half-Heusler YPtSb, -1% isotropic strain within the (001) plane by HSE06 => calculated energy gap 0.9 eV; vs experiment: unstrained YPtSb (F-43m): band gap 0.16 eV (high-temperature resistivity)
In3GaAs4 (P3m1) by PBEsol => calculated energy gap 0.0 eV; vs experiment: In3GaAs4 (alloy, F-43m): band gap 0.57 eV (13 K, photoluminescence)
SnGeO4 (I41/a) by WC => calculated energy gap 0.7 eV
TaVO<sub>5</sub> (Pmn2<sub>1</sub>) by HSE06 => calculated energy gap 3.1 eV
VSn<sub>4</sub>S<sub>9</sub>Se (P3m1) by PBE => calculated energy gap 0.0 eV
Hf3Zr3TiN7 (I4mm), -3.6% biaxial strain in the (100) plane, other dimensions held by PBE => calculated energy gap 0.0 eV
PbSe (Cmcm), cell parameters taken from PbS by GW (G₀W₀@PBE) (remark: doubtful) => calculated energy gap 0.7 eV; vs experiment: unstrained PbSe (phase not stated): band gap 0.26 eV (300 K, thermal band gap)
CsCl-type CsI (Pm-3m), -3.6% isotropic strain within the (110) plane by HSE06@PBE => calculated energy gap 4.6 eV; vs experiment: unstrained CsI (Pm-3m): band gap 6.2 eV
Mn2SiO4 (Fd-3m) by LDA (remark: not the ground state) => calculated energy gap 0.0 eV
GeSnSTe (P4/mmm), pressurized to 4 GPa by LDA => calculated energy gap 0.0 eV
Mo2S3Se, sheet by PBEsol => calculated energy gap 1.7 eV
Ge<sub>5</sub>S<sub>3</sub>Te<sub>2</sub> (I4/mmm) by PBE => calculated energy gap 0.0 eV
NaNbCl6, sheet, -1.5% biaxial strain in its plane by HSE06@PBE => calculated energy gap 4.0 eV
BaSr<sub>3</sub> (Fm-3m) by r²SCAN => calculated energy gap 0.0 eV
Cs<sub>2</sub>MnTe<sub>2</sub> (Ibam), [010] axis strained uniaxially by -3% by SCAN => calculated energy gap 1.8 eV
AlB<sub>5</sub>N<sub>3</sub>Sb<sub>3</sub> (C2) by HSE06@PBE => calculated energy gap 1.0 eV